Calculated properties

At the SevenNet-l3i5 (machine-learned potential) level, InNaO in P4/mmm shows a ΔHf of -0.9 eV atom⁻¹.

At the DFT (PBE) level, Zn2CaTe3 in P3m1 (at 2 GPa) shows a lattice parameter a of 4.401 angstrom, a c of 11.46 angstrom, a calculated density of 4.784 g/cm^3, an average nearest-neighbour interatomic distance of 2.691 angstrom and a mean Ca-site bond distance (CN = 4) of 2.967 angstrom.

At the SevenNet-0 (machine-learned potential) level, ordered PbHf0.5Ti0.5O3 in P4mm shows a GH of 43.00 GPa, an aggregate Young's modulus Y (VRH) of 112.8 GPa and an energy relative to the P4/mmm phase of -39.76 meV atom⁻¹.

According to optB88-vdW, antifluorite sodium monoxide (+3% shear strain between [001] and [110]) has a CBM effective mass of 0.33 m₀.

According to PBEsol+D3, ordered AlSe0.75S0.25 in P3m1 has a CBM effective mass of 0.46 m₀.

According to PBE+U, an ultrathin sheet of NiCuO4 (+2% biaxial strain in its plane) has a CBM depth below vacuum of 7.9 eV.

According to LAK, zeta′-SnAu5 has an electronic DOS in a window of about ±0.2 eV centered on the Fermi energy of 0.256 states/eV per atom.

At the DFT (PBE) level, MoTi in Cmmm shows a volume per atom of 16 Å³ per atom.

According to DFT (LDA), NbMoSe4 in P-6m2 has an electronic DOS in a window of about ±0.2 eV centered on the Fermi energy of 0.461 states/eV per atom.

According to DFT (PBEsol), an ultrathin sheet of GeSe (germanium(II) selenide) (+3% biaxial strain in its plane) has an ionization potential of 5.0 eV.

According to rev-vdW-DF2, 3R-tungsten(IV) sulfide in R3m has a volume per atom of 18 Å³ per atom. When WS2 (R3m) is measured, the volume is 17.74 Å³/atom (diffraction).

According to DFT (PBE), Zr2Au in I4/mmm (on the lattice of CuZr2) has a lowest optical phonon frequency at Γ (imaginary shown as negative) of 113.7 1/cm.

At the DFT (LDA) level, ordered Mg0.5Cd0.5F2 in Cmmm (+3% biaxial strain in the (010) plane, other dimensions held) (remark: without LO-TO splitting) shows a highest phonon wavenumber at q = 0 (without LO–TO splitting) of 472 1/cm.

At the PET-OMat-S+D3(BJ) (machine-learned potential) level, Pb2SiGeN4 in P3m1 (+2% biaxial strain in the (0001) plane) shows an E_strained − E_unstrained of 11.10 meV atom⁻¹ and an average in-plane stress (tensile positive) of 5.403 GPa.

At the DFT (PBE) level, SnSe2 (stannic selenide) in Fd-3m (on the lattice of SnS2) (remark: doubtful) shows an electronic DOS in a window of about ±0.4 eV centered on the Fermi energy of 0.181 states/eV per atom.

At the DFT (PBE) level, MgZnO2 in Cm shows an energy relative to the ordered P3m1 structure of -0.434 meV atom⁻¹.

According to DFT (LDA), InGaAl2N4 in P3m1 has a calculated Eg of 1.4 eV.

At the DFT (PBEsol) level, ScBa2TaO6 in Amm2 (on the lattice of ScPb2TaO6) (remark: doubtful) shows a CBM effective mass of 0.57 m₀.

According to DFT (r2SCAN), Mn2SeSO8 in Amm2 (+2% biaxial strain in the (001) plane) has a d_max from Se to its first coordination shell of 1.675 angstrom and a strain perpendicular to the (001) plane of -1.710 %.

At the DFT (r2SCAN) level, hexagonal LiO in P63/mmc (+0.5% uniaxial strain along [11-20]) (remark: doubtful) shows a hole eff. mass (directional harmonic avg.) of 2.750 m₀.

According to DFT (PBE), cubic BaTiO3 in Pm-3m (+1.2% biaxial strain in the (001) plane) has a calculated density of 5.812 g/cm^3, an average nearest-neighbour interatomic distance of 2.188 angstrom, a shortest O–neighbor distance in the first coordination shell of 1.999 angstrom, a d_max from O to its first coordination shell of 2.041 angstrom and a strain perpendicular to the (001) plane of -0.851 %. Measurements on unstrained BaTiO3 (cubic, Pm-3m) find a density of 6.02 g/cm³.

At the CHGNet 0.3.0 (machine-learned potential) level, BiLiS2 in P4/mmm (+0.75% biaxial strain in the (001) plane) shows an E_strained − E_unstrained of 0.725 meV atom⁻¹ and an average in-plane stress (tensile positive) of 0.651 GPa.

According to DFT (PBEsol), Ti2PbCaO6 in P4/mmm (at 2 GPa) has a volume per atom of 12 Å³ per atom.

At the DFT (PBE) level, RuTiBa2O6 in Amm2 shows an electronic DOS in a window of about ±0.2 eV centered on the Fermi energy of 0.381 states/eV per atom and a spin polarisation near the Fermi level of 17.19 %.